{"formula": "TlDySe2", "sg": "R-3m", "xc": "r²SCAN+rVV10", "formation energy from the elements [eV/atom]": -1.60}
{"formula": "CuFeO(AsO4)", "sg": "C2/c", "xc": "r²SCAN+rVV10", "largest atomic magnetic moment [μB]": 3.89, "J_s [T]": 0.00, "ferromagnetic stabilization energy relative to the lowest competing magnetic order [meV per magnetic atom]": -76.2}
{"formula": "BaSrCdP2", "sg": "Cmc21", "xc": "HSEsol", "formation energy from the elements [eV/atom]": -1.05}
{"formula": "NaTaB2O6", "sg": "P21", "xc": "hybrid DFT (HSE06)", "theoretical smallest valence-to-conduction band separation at the same k-point [eV]": 5.85, "ρ_calc [g/cm3]": 3.97, "energy relative to competing phases [meV per atom]": 18}
{"formula": "Mg2ZnP2", "sg": "Pbcn", "xc": "DFT (r2SCAN)", "total magnetic moment per atom [μB/atom]": 0.00}
{"formula": "MgZn2-type SmRu2", "xc": "DFT-PBE", "elastic shear modulus [GPa]": 33.1, "Young's modulus [GPa]": 93}
{"formula": "PbPd3O4", "sg": "Pm-3n", "xc": "DFT-PBE", "average volume per atom [Å³/atom]": 13.1}
{"formula": "CrNiP", "sg": "Pnma", "xc": "DFT-PBE", "formation energy from the elements [eV/atom]": -0.53}
{"formula": "MgHfO3", "sg": "R3c", "xc": "DFT-PBE", "total magnetic moment per atom [μB/atom]": 0.00}
{"formula": "BaPaNbO6", "sg": "P-6c2", "xc": "DFT (r2SCAN)", "formation energy from the elements [eV/atom]": -3.41}
{"formula": "BaLaFe7", "sg": "R-3m", "xc": "DFT (r2SCAN)", "largest atomic magnetic moment [μB]": 2.88, "J_s [T]": 1.29, "magnitude of the spin polarisation P at the Fermi energy [%]": 60, "ferromagnetic stabilization energy relative to the lowest competing magnetic order [meV per magnetic atom]": 43}
{"formula": "PH2Cl3", "sg": "P1", "xc": "r²SCAN+D3", "average volume per atom [Å³/atom]": 21.6}
{"formula": "Ba4Fe3HfO12", "sg": "Cm", "xc": "hybrid DFT (HSE06)", "theoretical band-gap energy [eV]": 2.16}
{"formula": "Ti6Nb7Mo3Cu2", "sg": "P4mm", "xc": "DFT (r2SCAN)", "energy relative to competing phases [meV per atom]": 49, "DOS at the Fermi level [per eV per atom]": 1.25}
{"formula": "Au3In", "sg": "P63/mmc", "xc": "DFT (r2SCAN)", "average volume per atom [Å³/atom]": 18.5, "experimental value": "Au3In (Pmmn): volume 17.98 Å³/atom (diffraction)"}
{"formula": "NaLaMgSb2", "sg": "P21/m", "case": "start: HSE06", "xc": "GW (G₀W₀@HSE06)", "theoretical band-gap energy [eV]": 1.35}
{"formula": "K3B6O10Cl", "sg": "R3m", "xc": "DD-r²SCANH", "theoretical band-gap energy [eV]": 9.24}
{"formula": "TlAlTi2O6", "sg": "C2/m", "xc": "r²SCAN+rVV10", "average volume per atom [Å³/atom]": 13.0}
{"formula": "Hg2O", "sg": "C2/c", "xc": "r²SCAN+rVV10", "ρ_calc [g/cm3]": 11.08, "cohesive energy [eV/atom]": 1.71}
{"formula": "ZnMn2O3", "sg": "P-4m2", "xc": "hybrid DFT (HSE06)", "average volume per atom [Å³/atom]": 12.7}
{"formula": "UNiGa5", "sg": "P4/mmm", "xc": "DFT (r2SCAN)", "formation energy from the elements [eV/atom]": -0.41}
{"formula": "MnH2", "sg": "P42/mnm", "xc": "a test of r²SCAN's magnetic order (no splitting calculated)", "average altermagnetic splitting ⟨ΔE⟩ from HSE06 [eV]": 0.000}
{"formula": "ordered Fe2As0.5P0.5", "sg": "Pm", "xc": "DFT (r2SCAN)", "formation energy from the elements [eV/atom]": -0.14}
{"formula": "CuInCr2Se4", "sg": "I-4", "xc": "a learned potential, on a structure that the potential relaxed and DFT didn't", "mean atomic volume of the structure optimised with a machine-learned potential and not with DFT [Å³/atom]": 23.71, "MLIP formation energy (MLIP-relaxed structure, no DFT relaxation) [eV/atom]": -0.423, "MLIP energy above competing phases (MLIP-relaxed structure, no DFT relaxation) [meV per atom]": 195}